formula  space group  case  theory  remark  result  experimental value
cubic perovskite LiBaF3  -  -  r2SCAN meta-GGA  -  static k value 13.0  static permittivity 11.71 (cubic)
trigonal Ca(OH)2  P-3m1, no. 164  -  MS2  -  E_f -1.89 eV atom⁻¹  formation enthalpy -986.09 kJ/mol (portlandite, 298 K)
pyrite-type RhSe2  -  -  revPBE  -  average volume per atom 19.1 Å³/atom  volume 17.84 Å³/atom (diffraction)
cubic Laves phase HoRh2  -  -  vdW-DF-cx  -  average volume per atom 17.0 Å³/atom  volume 17.06 Å³/atom (diffraction)
γ-Si3N4  -  -  B3LYP  -  unit cell dimension a 7.758 Å  a = 7.738 Å (spinel-type high-pressure modification)
tetragonal LiBa4Ga5Se12  P-42_1c, no. 114  structure from r2SCAN with the rVV10 vdW correction  GLLB-SC  -  calculated bandgap energy 3.42 eV  -
tetragonal CoGa3  P4_2/mnm, no. 136  -  DFT (PBEsol)  -  unit cell dimension a 6.168 Å; unit-cell parameter c 6.362 Å  a = 6.26, c = 6.48 Å (CoGa3 type, tP16)
α-V2C  -  -  vdW-DF-cx  -  E_f -0.55 eV atom⁻¹  V2C (phase not stated): formation enthalpy -147.5 kJ/mol (298 K)
mullite-type Bi2Fe4O9  -  -  PBE0  -  unit cell dimension a 8.051 Å; lattice parameter b 8.453 Å; unit-cell parameter c 6.022 Å  a = 7.905, b = 8.428, c = 6.005 Å (diffraction, on the paper's own axes)
rock salt KBr  -  -  r²SCAN+D3  -  modulus of elasticity in shear (isotropic) 9.15 GPa; tensile modulus (isotropic) 23.3 GPa; isotropic transverse contraction ratio 0.275; single-crystal elastic constant C11 43.6 GPa; single-crystal elastic constant C12 4.2 GPa; single-crystal elastic constant C13 4.2 GPa  shear modulus 7.2 GPa (rocksalt), Young's modulus 27 GPa, Poisson's ratio 0.276 (rock salt, single crystal, 300 K, Hill average of single-crystal constants, ultrasonic pulse), C11 34.5 GPa (293 K), C12 5.8 GPa (cubic, single crystal, 298 K)
Er-211 (BaEr2CuO5)  -  -  r²SCAN0  4f moments left out  μ_spin(Cu) 0.75 Bohr magnetons  -
orthorhombic K2CuNbS4  Fddd, no. 70  -  MS2  -  average volume per atom 26.5 Å³/atom  volume 26.50 Å³/atom (diffraction)